Formula, Functional, Atomic volume [Å3/atom], expt.
hexagonal Ta5Si3, PBE, 16.2, Ta5Si3 (I4/mcm): volume = 15.44 Å³/atom (diffraction)